DFT results

HSE06 gives Ra2BiO3I (P4/nmm, no. 129) a calculated E_gap of 2.04 eV.
HSE06 predicts that RbYS2 (R-3m, no. 166) has a mean atomic volume of 27.4 A^3/atom. Experimentally, it has a volume of 26.95 Å³/atom (302 K, diffraction).